Calculated properties

Task: estimate the r²SCAN+rVV10 result for Br1 Ge5 Y3 (Cmcm).
Answer: cell volume per atom 21.8 Å^3/atom

Task: estimate the r2SCAN result for the intermetallic La3Mg3Ni2Rh (21-31) surface (P-62m) (without spin polarization).
Answer: surface formation energy 0.99 J m-2

Q: What does r2SCAN give for the aluminum titanium oxide Al2Ti7O15 (C2/m)?
A: The shear modulus μ is 95 GPa and the E-modulus is 249 GPa.

Q: What does r2SCAN give for the O5 Sb1 Ta1 (010) surface (Cc)?
A: The ionisation energy is 7.45 eV.

Task: estimate the r2SCAN result for intermetallic NaCu5Cd2Ga4 (P4/mbm).
Answer: magnetic moment 0.00 μB per atom

Task: estimate the a learned potential, quasi-harmonic to first order, on a structure that the potential relaxed and DFT didn't result for the manganese iron cobalt silicide MnFe4Co6Si (Immm).
Answer: MLIP-predicted c-axis CTE at room temperature 9.1 ×10⁻⁶ K⁻¹

Q: What does PBEsol give for Y6Hf12Ga4N9 (C2/m)?
A: The theoretical bandgap is 0.00 eV.

Task: estimate the r²SCAN+rVV10 result for the (100) facet of manganese niobium sulfide MnNb7S16 (Pmma).
Answer: surface formation energy 0.19 J m-2

Task: estimate the HSE06 result for ScNbO4 (C2/m).
Answer: theoretical smallest direct band-gap energy Eg,dir 5.32 eV
Measurements on ScNbO4 (monoclinic wolframite-type, P2/c) find a band gap of 4.8 eV (powder, UV-vis diffuse reflectance).

Q: What does r2SCAN give for Sc3ZrC2NHF (R3m)?
A: The formation energy per atom is -1.62 eV per atom.

Task: estimate the r²SCAN+rVV10 result for Ba4 Be3 N2 O6 Si1 (C2/m).
Answer: formation energy per atom -2.54 eV per atom

Q: What does r2SCAN give for the sodium actinium cadmium oxide NaAc3CdO6 (R-3c)?
A: The cell volume per atom is 15.4 Å^3/atom.